[PBE0@PBE] germanium monohydride [P-3m1, #164], 2D slab, 2 layers: conduction band minimum below the vacuum level = 2.95 eV
[DFT-PBEsol] GaAl2In3P3As3 [Cm, #8]: CBM effective mass = 0.07 m_e
[DFT-PBEsol] Ga2LiNaTe4 [I-4, #82]: bulk modulus B = 27 GPa
[PET-OMat-S+D3(BJ) (machine-learned potential)] 6H-cadmium diiodide [P-3m1, #164], 2D slab, 2 layers: energy of cleavage = 0.22 J m-2
[DFT (LDA)] TiLa2MgO6(010) surface [P2_1/c, #14], 8.5 Å film: conduction band minimum below the vacuum level = 3.11 eV
[RPBE] L12 Pt3Ag [Pm-3m, #221]: average DOS within approximately ±0.2 eV of the Fermi level = 0.904 states/eV per atom, average band velocity magnitude at EF = 4.315 10⁵ m/s
[vdW-DF2] SiGe(001) surface [Pmma, #51], 5.6 Å film, hydrogen-capped: calculated E_gap = 2.05 eV [experiment: Si0.5Ge0.5 (alloy, amorphous): optical gap = 1.45 eV (film, hydrogenated a-Si,Ge:H, about 50 at.% Ge, glow discharge, Tauc plot)]
[hybrid DFT (HSE06)] cubic caesium iodide(110) surface, 13.2 Å film: conduction band minimum below the vacuum level = 1.37 eV [experiment: CsI (Pm-3m): electron affinity = 0.1 eV]
[DFT-PBEsol] TaNb3V2C6 [C2/m], (100) surface, 4.6 Å film: average nearest-neighbour interatomic distance = 2.079 Å, slab thickness d between the centres of the outermost atoms = 3.136 Å, shortest interatomic contact = 1.994 Å
[DFT (r2SCAN)] TaZrC2 [R-3m, #166], neutral Zr antisite on the Ta site, 28-atom cell: average outward displacement of the defect's nearest neighbors = 0.052 Å, maximum change in position of a host atom = 0.053 Å
[r2SCAN+D4] In6Te3SeS2, 2D slab (remark: doubtful: it includes the strain energy of another functional's geometry): E_mix (reference: In3Se2S and In3Te2S sheets of the same type) = -2.078 meV/atom
[GFN1-xTB (tight binding)] Sn5Si3 [P-43m, #215]: atomic volume = 28.9 Å^3/atom
[DFT-PBEsol] FeBi2ScO6 [R3, #146], neutral Bi vacancy (site 2 of 2), 30-atom cell (remark: not the ground state; doubtful: the cell may not be fully relaxed): net μ_spin per cell = 6 μ_B, max. atomic spin moment ms = 1.730 μ_B
[PET-OMat-S (machine-learned potential)] Al2YLaO6 [R32, #155], Ba replacing Y, 1 in 4: energy of substitution = 3.31 eV
[hybrid DFT (HSE06)] Cd3ZnSe4 [I-42m, #121]: calculated E_gap = 1.52 eV
[LAK] rhombohedral nickel monoselenide, neutral Se vacancy, 30-atom cell: average DOS within approximately ±0.4 eV of the Fermi level = 0.530 states/eV per atom
[rev-vdW-DF2] Sn3GeO4 [P2_1, #4]: average layer-to-layer distance = 5.891 Å
[DFT-PBE] FeTeS(100) surface [Pmn2_1, #31], 9.0 Å film (remark: doubtful: it includes the strain energy of another functional's geometry): surface energy = 0.98 J m-2
[DFT-PBE] ZnCdSe2 [P3m1, #156], I replacing Se (next to 3 Cd and 1 Zn), 1 in 18: calculated width of the largest electronic gap close to EF = 0.618 eV, calculated energy separation between the highest filled and lowest empty states = 0.000 eV [experiment: undoped ZnCdSe2 (alloy, F-43m): band gap = 2.1 eV (experimental value quoted from Adachi's 2009 compilation)]
[WC] tetraindium triselenide(110) surface [Pnnm, #58], 9.3 Å film: ionization potential = 4.61 eV
[DFT (r2SCAN)] GaInTe2(11-20) surface [R-3m, #166], 4.3 Å film (remark: doubtful: it includes the strain energy of another functional's geometry): surface energy = 0.16 J m-2
[optB88-vdW] Mg3ZnTe2Se2 [Cmmm]: average DOS within approximately ±0.4 eV of the Fermi level = 0.157 states/eV per atom
[DFT-PBEsol] Ru2NbTa [P2/m, #10] (remark: without LO-TO splitting): maximum zone-center phonon frequency (no LO-TO splitting) = 240 cm-1
[DFT (r2SCAN)] GaSc5N6 [P-6m2], neutral Sc vacancy (site 3 of 3), 36-atom cell (remark: doubtful: the moment doesn't fit the electron count, so bands are partly filled on this k-mesh): net μ_spin per cell = 2.563 μ_B, max. atomic spin moment ms = 0.408 μ_B